Computed values

RbAu (space group No. 221) (fixed CsAu cell) was studied in GGA-PBE, where its polycrystalline Poisson's ratio ν (Hill average) equals 0.167, its longitudinal wave velocity of the polycrystalline aggregate equals 1.562 km s⁻¹, its vt (polycrystal) equals 0.988 km s⁻¹ and its Debye temperature (elastic) equals 94.10 K.
Fe2CoPd (space group No. 47) was studied in GGA-PBEsol, where its density of states within about 0.2 eV of the Fermi energy equals 1.020 states/eV per atom, its ⟨vF⟩ equals 2.805 10⁵ m/s, its spin polarization near EF equals -69.26 % and its maximum site-projected spin moment equals 2.724 μ_B.
HfTiOs2As2 (space group Amm2) (+1% biaxial strain in the (100) plane) was studied in DFT-LDA, where its maximum distance from As to its first-shell neighbors equals 2.971 Å and its strain perpendicular to the (100) plane equals -1.955 %.
Ag6InSn (space group No. 123) was studied in DFT-LDA, where its density of states within about 0.2 eV of the Fermi energy equals 0.286 states/eV per atom.
Within DFT-LDA, SnGe2SiO8 (space group No. 12) (-1.5% biaxial strain parallel to (001)) is found to have a volume per atom of 9.2 Å3/atom.
SnSSe (space group Cc) was studied in PBE0, where its calculated minimum direct band gap equals 3.209 eV.
Within GW (G₀W₀@PBE), LiNaClBr (space group No. 160) (+3% biaxial strain parallel to (0001)) is found to have a calculated band gap Eg of 7.02 eV.
ScAl3N4 (space group Cm) was studied in DFT-LDA, where its calculated minimum direct band gap equals 3.824 eV.
Al6N2As3Sb (space group No. 156) was studied in PET-MAD-S 1.6 (machine-learned potential), where its single-crystal elastic constant C44 equals 38.00 GPa, its polycrystalline Poisson's ratio ν (Hill average) equals 0.335, its longitudinal wave velocity of the polycrystalline aggregate equals 5.628 km s⁻¹, its vt (polycrystal) equals 2.805 km s⁻¹ and its Debye temperature (elastic) equals 350.0 K.
Within PET-OMAD-S (machine-learned potential), V2TaTiC4 (space group P2/c) (+1.5% biaxial strain in the (100) plane) is found to have a volume per atom of 9.7 Å3/atom.
Within GGA-PBEsol, Ta2O5 (space group No. 25) is found to have a volume per atom of 12.4 Å3/atom. In experiments on Ta2O5 (Pmmm), the volume is 12.73 Å³/atom (diffraction).
Within r2SCAN meta-GGA, VN (space group No. 194) (-3% biaxial (0001) strain at constant perpendicular cell length) is found to have a mean distance to the closest neighbouring atom of 2.026 Å, a min. V–1NN distance of 2.026 Å and a maximum distance from V to its first-shell neighbors of 2.026 Å.